r²SCAN predicts that a (100)-oriented surface of L10 PdHg has a work function Φ of 4.21 eV.
r2SCAN+rVV10 gives AgSe [C2/m, No. 12] a calculated density of 7.30 g/cm³, an energy above the convex hull of competing phases of 38 meV/atom, a cohesive energy E_c of 3.00 eV per atom and a DOS at the Fermi level of 0.38 per eV per atom.
r²SCAN predicts that ZrIrGe [Pnma, No. 62] (spin-restricted) has an average volume per atom of 17.2 Å3/atom.
r²SCAN gives LiMo₂Ni₆ [Immm, No. 71] a ΔE_f of 0.03 eV per atom.
r²SCAN gives Tb3NbO7 [Cmcm] a calculated density of 7.82 g/cm³ and an energy above the convex hull of competing phases of 26 meV/atom.
r2SCAN+rVV10 gives TlSbF₈ [P-1, No. 2] a DOS effective mass of electrons m_de of 0.75 m₀, an electron effective mass in the lightest direction of 0.70 m₀, a heaviest principal electron mass of 0.79 m₀, an energy of the next band above the CBM at the same k-point, relative to the CBM of 3.54 eV, a DOS effective mass m_d* for holes of 17.04 m₀ and an effective hole mass m_h* along the direction of smallest mass of 3.90 m₀.
r²SCAN predicts that CdI [C2/m, No. 12] has a high-frequency dielectric constant ε_∞ (r2SCAN) of 5.12.
r2SCAN+U, scaled to measurement predicts that Ba₂ZnCl₆ [P2₁, No. 4] has a Mn²⁺ emission energy (r2SCAN+U) of 1.87 eV.
r2SCAN+rVV10 predicts that a (100)-oriented surface of Cs₃Cu₅O₄ [C2/m, No. 12] has an ionization potential of 1.95 eV.
r²SCAN gives Cs7GdO5 [P1] a calculated density of 5.18 g/cm³, an energy above the convex hull of competing phases of 10 meV/atom and a cohesive energy E_c of 3.40 eV per atom.
Our DFT code (PBEsol) gives SiC: 4H-SiC with 4 C added and 1 Si removed, in charge state −2, structure ee6731 an energy relative to the starting structure of 0.16 eV.
DD-RSH-CAM with spin-orbit coupling gives defect chalcopyrite CdAl₂Se₄ an offset of the lowest direct gap above the band gap calculated with DD-RSH-CAM of 0.00 eV.
r²SCAN predicts that RuSb [Pnma, No. 62] has an average volume per atom of 18.5 Å3/atom. In the lab, it shows a volume of 18.15 Å³/atom (diffraction).
r²SCAN predicts that half-Heusler MnNiSb has a largest atomic magnetic moment of 3.88 μB, a saturation magnetisation μ_0M_s of 0.93 T, a Fermi-level spin polarization magnitude of 56 % and an energy advantage of parallel spin alignment over the best alternative arrangement of 162 meV per magnetic atom. Experimentally, it has an ordered moment of 3.85 μB (half-Heusler, for Mn, spin moment only, XMCD sum rules) and a saturation magnetisation of 0.892 T (Heusler).
r2SCAN+rVV10 predicts that a (010)-oriented surface of NbOCl₃ [Cc, No. 9] (alternative termination) has a surface energy σ of 0.21 J/m².
r²SCAN predicts that LiLa₂Rh₂ [Immm, No. 71] has a magnetization M of 0.00 μB/atom.
r²SCAN predicts that AcPd₂P₂ [I4/mmm, No. 139] has a calculated density of 8.94 g/cm³, an energy above the convex hull of competing phases of 6 meV/atom, a cohesive energy E_c of 4.73 eV per atom and a DOS at the Fermi level of 0.29 per eV per atom.
VASP (PBEsol with hybrid band edges) predicts that GaAs:Zn ([Zn] = 10^19.3 cm⁻³, growth temperature 900 °C, anion share 0.8) has a log10 p (cm^-3) of 19.29 and a supersaturation of the dopant of -0.477 eV.
RPBE gives the (001) surface of VNi2Pd4Pt3 [P2/m] an adsorption energy of atomic hydrogen at the GGA-RPBE level of -0.29 eV, an OH adsorption energy (RPBE) of 0.97 eV and a difference in adsorption energy (H minus OH) calculated with the RPBE functional of -1.26 eV.
VASP (mBJ) predicts that 1.5 µm of Al3InAs4, doped to 2e15 cm⁻³ (remark: an upper limit) has a base-10 logarithm of the tunnel current density at breakdown of -20 A/cm².
an estimate of Ce³⁺'s light (PBEsol ΔSCF and a learned potential's force constants, scaled to measurement) predicts that YSBr [Pmmn] has an estimated E_em (Ce³⁺, 5d→4f) of 2.82 eV.
r²SCAN gives AcPtSi [I4₁md, No. 109] a theoretical E_g of 0.00 eV.
RPBE gives the Os(0001)-supported Os₃Au overlayer (applied strain −1.5%, 25 °C, 10000 Pa) (remark: counted from water less hydrogen) an energy of oxygen in the adsorbed state of -0.14 eV.
r²SCAN predicts that Rh7Ga8 [I4/mmm] has a ΔE_f of -0.65 eV per atom.